Simulation summary

DFT (PBEsol) gives orthorhombic SeO2 in Pmc2_1 a computed energy gap of 3.7 eV.
DFT (PBEsol) gives orthorhombic V6Cr2Mo3In in Immm a mean atomic volume of 14 A^3/atom.
DFT (PBEsol) predicts that cubic CrPt12 in Im-3 (remark: not the ground state; without LO-TO splitting) has a highest optical phonon frequency at Γ of 241 cm⁻¹.
MACE-MPA-0+D3(BJ) (machine-learned potential) gives tetragonal LiSbO2 in P4/nmm a formation energy of -1.7 eV atom⁻¹.
DFT (r2SCAN) gives MoCuO4 in Cmmm a density ρ of 5.557 g/cm^3, a mean nearest-neighbour distance of 1.912 Å, an a of 6.326 Å, a unit-cell edge length c of 2.920 Å and a Mo-site bond length averaged over the 6 nearest neighbours of 1.919 Å.
DFT-LDA gives Si in Ia-3 (+1.2% uniaxial strain along [001]) a mean atomic volume of 18 A^3/atom. Experimentally, unstrained Si (Ia-3) has a volume of 18.26 Å³/atom (diffraction).
rVV10 gives triclinic C18H12N2S2 in P-1 a mean atomic volume of 10 A^3/atom.
hybrid DFT (HSE06) predicts that rutile VO2 in P4_2/mnm (uniaxial ε_[110] = +1.5%, ε⊥ = 0) has a magnetization M of 0.3 μB per atom.
PET-MAD-S 1.6 (machine-learned potential) gives monoclinic Sr2Ba2Mg2P2BiSb in Cm a lowest zone-center optical phonon frequency (negative if imaginary) of 44.27 cm⁻¹.
hybrid DFT (HSE06) predicts that tetragonal Sc4BP2 in I4/mmm has a computed energy gap of 0.0 eV.
HSE06+BSE gives MgSiO3 ilmenite ((11-20) biaxial strain, ε = +3%) a power reflection coefficient at 589 nm of 8.237 %, an index of refraction at 589 nm of 1.805, an index of refraction at 193 nm of 2.177 and an optical extinction coefficient at a wavelength of 193 nm of 0.000. Experiment gives unstrained MgSiO3 (phase not stated) a refractive index of 1.65 (at 589 nm).
DFT (PBEsol) gives tetragonal Sr2IrO4 in P4/mmm (biaxially strained by -3% in the (100) plane, cell otherwise fixed) a magnetization M of 0.0 μB per atom. In the lab, unstrained Sr2IrO4 (I41/acd) shows a saturation moment per atom of 0.02 μB (weak ferromagnetic net moment from canted spins).
DFT (PBEsol) predicts that HfZrMoTiO8 in P222 (+1.6% uniaxial strain along [010], other dimensions held) has a magnetization M of 0.2 μB per atom.
hybrid DFT (HSE06) predicts that Ni4Cu5Al3 in P3m1 has a N(E) within ~0.4 eV of EF of 0.321 states/eV per atom.
GFN1-xTB (tight binding) gives orthorhombic ordered Ge0.6Si0.4 in Imma a mean atomic volume of 23 A^3/atom.
DFT (PBEsol) gives tetragonal Ti2FeRuCo2Al2 in P-4m2 a mean atomic volume of 12 A^3/atom.
DFT (PBEsol) gives AsInS2 in R3m (remark: doubtful) a static dielectric constant ε0 of 153.
DFT (PBEsol) predicts that rhombohedral Y3MoO6 in R-3 ((10-10) biaxial strain, ε = +1%) (remark: doubtful: a missing or small moment may come from starting with too little spin, or none) has a N(E) within ~0.4 eV of EF of 0.600 states/eV per atom, a strain energy of 1.617 meV/atom and an average in-plane stress (σxx + σyy)/2 (tensile > 0) of 2.236 GPa.
r2SCAN+rVV10 gives monoclinic In2PbCl2Br2 in C2/m ((001) biaxial strain, ε = -1.2%) a computed min. direct gap of 2.061 eV.
MS2 gives Tl2SnSeTe in P21/m a formation energy of -0.3 eV atom⁻¹.
DFT (PBEsol) gives orthorhombic LaInHgSe3 in Cmcm a formation energy of -0.9 eV atom⁻¹.
revPBE0 gives InAl5AsSb5 in P3m1 a computed energy gap of 1.3 eV.
evGW@r2SCAN predicts that Au2AlGaSe4 in I222 (on the lattice of Au2AlGaS4) has a computed energy gap of 1.0 eV.
DFT (r2SCAN) gives monoclinic Lu2Mo2C3 in C2/m ((001) biaxial strain, ε = +0.75%) an a of 11.31 Å, a unit-cell edge length b of 3.360 Å, a unit-cell edge length c of 5.561 Å, a density ρ of 9.622 g/cm^3, a mean nearest-neighbour distance of 2.145 Å and a shortest Lu nearest-neighbour distance of 2.345 Å.
DFT-LDA gives triclinic C7H10Se5 in P1 (remark: doubtful: it includes the strain energy of another functional's geometry) a formation energy of 0.1 eV atom⁻¹.
SCAN+rVV10 gives cubic ZnAs2 in Pa-3 a mean atomic volume of 19 A^3/atom. As measured, ZnAs2 (P21/c) has a volume of 23.29 Å³/atom (diffraction).
DFT (r2SCAN) predicts that tetragonal Y5AgSe8 in I-4 has a median photon energy of the optical transitions of 4.667 eV.
DFT (r2SCAN) predicts that tetragonal SrPbZn2Cl8 in I-4 has a formation energy of -1.7 eV atom⁻¹.
PET-OMAD-S (machine-learned potential) gives rhombohedral Sc2In2C in R-3m a formation energy of -0.5 eV atom⁻¹.
hybrid DFT (HSE06) predicts that monoclinic Cs2CoSeSF in Cm (uniaxially strained by -1% along [11-20]) has a mean atomic volume of 23 A^3/atom.
SevenNet-l3i5 (machine-learned potential) gives orthorhombic MoPtSi in Cmmm (remark: doubtful: it relaxed to a cell whose proportions differ from the given one's by over 8%) a bulk modulus B of 220 GPa.
PET-OMat-S (machine-learned potential) predicts that MnPd8 in I4/mmm (-1.5% biaxial strain in the (110) plane, other dimensions held) has a strain energy of 5.903 meV/atom and an average in-plane stress (σxx + σyy)/2 (tensile > 0) of -4.085 GPa.